Compound, Space group, Case, Functional, Result, experiment
ordered In0.4Ga0.2Al0.4As, No. 8, -, DFT (PBEsol), a 13.68 angstrom; b-axis length 4.126 angstrom; unit-cell parameter c 10.12 angstrom; density 4.864 g/cm^3; average nearest-neighbor distance ⟨dNN⟩ 2.490 angstrom; lattice angle β of the conventional cell 119.5 °, -
O4 Ti1 V1, No. 119, "+2.4% equibiaxial strain in (110), other strain components zero", DFT (PBEsol), net spin moment 0.16 μ_B/atom, -
manganese selenide (MnSe), No. 166, -, PBEsol+U, maximum local spin moment 4.513 Bohr magnetons, -
K2NiF4-type strontium orthotitanate, -, "biaxial ε∥ = -1.5%, (100) plane", DFT (r2SCAN), unit-cell parameter c 12.40 angstrom; density 5.117 g/cm^3; average nearest-neighbor distance ⟨dNN⟩ 2.084 angstrom; d_min(Ti–first shell) 1.915 angstrom; maximum first-shell Ti–neighbour separation r_max 1.970 angstrom; perpendicular strain ε⊥ along the (100) normal 0.920 %, "unstrained Sr2TiO4 (I4/mmm): density 4.7 g/cm³; unstrained Sr2TiO4 (tetragonal Ruddlesden-Popper n=1, I4/mmm): a = 3.89, c = 12.609 Å (ceramic, powder XRD)"
ordered LiTa0.5Nb0.5O3, No. 5, "uniaxial ε_[010] = +2%, ε⊥ = 0", DFT (PBEsol), average nearest-neighbor distance ⟨dNN⟩ 1.975 angstrom; d_min(Nb–first shell) 1.947 angstrom; maximum first-shell Nb–neighbour separation r_max 2.048 angstrom, -
C1 Cr1 N1 Ti1, No. 8, "biaxial ε∥ = +1.2%, (001) plane", DFT (LDA), net spin moment 0.00 μ_B/atom, -
O5 Ti1 W1, No. 31, -, DFT (PBEsol), volume per atom 13.1 Å³/atom, -
Ag1 I1 O6 Sr2, No. 225, -, hybrid DFT (HSE06), calculated Eg 0.78 eV, -
Si11 Sn1, No. 21, -, PET-OMat-S (machine-learned potential), lowest optical phonon frequency at Γ (imaginary shown as negative) 21.83 cm⁻¹, -
Cu1 Gd2 Rh1 Zn2, No. 62, -, PBE+U, a 7.239 angstrom; b-axis length 4.000 angstrom; unit-cell parameter c 16.17 angstrom, -
O6 Sn1 Sr2 Zr1, No. 87, -, LDA+U, volume per atom 13.2 Å³/atom, -
TaNb7N8, P2/m, -, MACE-MPA-0 (machine-learned potential), volume per atom 11.1 Å³/atom, -